Computed values

BeTeO4 (I-4) by CHGNet 0.3.0 (machine-learned potential) => volume 15.1 A^3/atom
ZrTi$_3$O$_8$ (No. 21) by rigid-ion Morse (force field) => volume 12.1 A^3/atom
Mg4HfTiSe8 (P2221) by PBEsol => enthalpy of formation -1.16 eV per atom
face-centered cubic Au, uniaxial strain ∥ [001]: -1.6% by PBEsol => volume 17.0 A^3/atom [measured: unstrained Au (Fm-3m): volume 16.88 Å³/atom (293 K, diffraction)]
PtPdSi (No. 216), uniaxial strain ∥ [001]: -3% by LDA => density of states within about 0.2 eV of the Fermi energy 0.386 states/eV per atom, mean Fermi speed 7.471 10⁵ m/s, strain energy E$_s$ 3.481 meV atom⁻¹, σ (uniaxial, tension positive) -4.927 GPa
NbRu2Al (Fm-3m) by RPBE => enthalpy of formation -0.68 eV per atom
HfZrO$_4$ (No. 166) by r2SCAN => lowest optical-branch frequency at the BZ center (negative for an imaginary mode) 106.9 cm^-1
Mg$_3$Cu$_2$O$_5$ (No. 139) by PBEsol+U => density of states within about 0.2 eV of the Fermi energy 0.251 states/eV per atom